DFT results

## PtPdGe2 (Pmc21), (010) surface, 12.5 Å film
DFT (PBE) results
calculated Eg: 0.00 eV

## zinc-blende GeSi
PW91 results
calculated Eg: 0.71 eV
experimental value: Si0.5Ge0.5 (alloy, amorphous): optical gap = 1.43 eV (film, hydrogenated a-Si,Ge:H, about 50 at.% Ge, magnetron sputtered, Tauc plot)

## AsBeLi, film with its surfaces parallel to the (100) planes, ca. 9 Å thick, in the ordered crystal's own setting
HSE06@PBE results
calculated Eg: 1.70 eV

## MoS₄W (#6), two-dimensional structure, number of layers: 2
HSE06@PBE results
calculated Eg: 1.80 eV
experimental value: MoS4W (alloy, P63/mmc): band gap = 2.2 eV (1 layer, 300 K, scanning tunnelling spectroscopy)

## InN₄Sc₃ (#221)
DFT-LDA results
calculated Eg: 0.32 eV

## MgRuY (#63)
DFT (PBE) results
calculated Eg: 0.00 eV

## 1T-CrTe2 (P-3m1), sheet, 3 layers
rev-vdW-DF2 results
calculated Eg: 0.00 eV

## TiSiO4 (Cmmm), (100) surface, 9.4 Å film
HSEsol results
calculated Eg: 2.17 eV

## HgTe (mercury telluride) (#154), (101̄0) slab, t_film = 17.8 Å
HSE06@PBE results
calculated Eg: 1.34 eV
experimental value: bulk HgTe (zincblende, F-43m): band gap = 0.0 eV (298 K, zero-gap, direct)

## NiAs-type manganese antimonide(101̄0) surface, t_film = 7.1 Å
DFT (PBEsol) results
calculated Eg: 0.00 eV

## B2 CoGa(110) surface (#221), t_film = 4.1 Å
LDA (VWN) results
calculated Eg: 0.00 eV

## AlN₂Y(112̄0) surface (#160), t_film = 6.8 Å
HSE06 hybrid DFT results
calculated Eg: 2.29 eV

## HfTiO4 (I41/amd)
DFT (PBEsol) results
calculated Eg: 3.64 eV
experimental value: HfTiO4 (orthorhombic, Pbcn): optical gap = 3.42 eV (nanostructure, nanocrystalline sputtered film, allowed indirect transition, optical transmission)

## HgP₄(010) surface (#14), t_film = 15.6 Å
r²SCAN+rVV10 results
calculated Eg: 0.70 eV

## BiI₂LaO₂ (#99)
r²SCAN+rVV10 results
calculated Eg: 1.92 eV

## AgBa₂F₆Li (#225)
HSE06@PBE results
calculated Eg: 4.61 eV

## AlAs₂Ga₂Sb(112̄0) surface (#156), t_film = 4.1 Å
DFT (PBEsol) results
calculated Eg: 1.46 eV

## AlTaO4 (I41md)
vdW-DF-C09 results
calculated Eg: 2.47 eV

## Ru2CuAl6 (C2/m), (100) surface, 4.2 Å film
WC results
calculated Eg: 0.00 eV

## wurtzite cadmium telluride (#186)
DFT (PBE) results
calculated Eg: 0.59 eV
experimental value: CdTe (P63mc): band gap = 1.47 eV (film, UV-Vis absorption)

## hafnon (hafnium silicate), (110) slab, t_film = 6.9 Å
DFT-LDA results
calculated Eg: 4.30 eV
experimental value: bulk HfSiO4 (amorphous): band gap = 6.0 eV

## hexagonal sodium antimonide(0001) surface, t_film = 4.8 Å
HSE06@PBE results
calculated Eg: 1.10 eV
experimental value: bulk Na3Sb (α, P63/mmc): band gap = 1.1 eV

## LuRuB4 (Pbam)
r2SCAN meta-GGA results
calculated Eg: 0.00 eV

## TiW3Al2C2 (P3m1)
DFT (PBEsol) results
calculated Eg: 0.00 eV